UAu2Sn in R-3m was studied in DFT (PBEsol), where its volume equals 21 Å³/atom. Measurements on UAu2Sn (Fm-3m) find a volume of 21.10 Å³/atom (diffraction).
Within vdW-DF2, PbGe3SSe3 in Cm (-0.75% strain applied along the [010] axis) is found to have a volume of 29 Å³/atom.
Hg2Zn5S5Se2 in R3m (+0.8% equibiaxial strain in (0001)) was studied in Stillinger-Weber (force field), where its volume equals 22 Å³/atom.
Na2MgCuF6 in R3 was studied in DFT (PBEsol), where its volume equals 12 Å³/atom.
Within SevenNet-0 (machine-learned potential), SrRuNi3O8 in R-3m is found to have a volume of 13 Å³/atom.
Cu2ZnSnS4 in Pmn21 was studied in HSE06 hybrid DFT, where its volume equals 20 Å³/atom. In the lab, Cu2ZnSnS4 (I-4) shows a volume of 20.02 Å³/atom (293 K, diffraction).
PdAgCuO4 in Imma was studied in MACE-MPA-0 (machine-learned potential), where its volume equals 12 Å³/atom.
Within DFT (PBEsol), hexagonal La2O2S in P-3m1 (-1% uniaxial strain along [1-100]) is found to have a volume of 19 Å³/atom. Experiment gives unstrained La2O2S (P-3m1) a volume of 19.70 Å³/atom (diffraction).
Within r2SCAN meta-GGA, TaMnIr6 in P4/mmm (remark: doubtful) is found to have a volume of 15 Å³/atom.
Within r2SCAN meta-GGA, BaSrHgGe in P4/nmm is found to have a volume of 32 Å³/atom.
Ba3Sr3Ir3Al2Ga in Cm (+0.8% uniaxial strain along [010]) was studied in r2SCAN meta-GGA, where its volume equals 35 Å³/atom.
InAu2Sb in P4/mmm was studied in r2SCAN meta-GGA, where its volume equals 23 Å³/atom.
LaMnIn5 in P4/mmm (+1% biaxial strain in the (100) plane) was studied in DFT (PBEsol), where its volume equals 24 Å³/atom.
Within DFT (PBEsol), Mo3W3Sn2 in R-3 is found to have a volume of 16 Å³/atom.
Within r2SCAN meta-GGA, Pt2NiCu9 in Cmmm (+3% equibiaxial strain in (001)) is found to have a volume of 12 Å³/atom.
Within DFT-LDA, rutile IrO2 is found to have a volume of 10 Å³/atom. Experimentally, IrO2 (P42/mnm) has a volume of 10.68 Å³/atom (diffraction).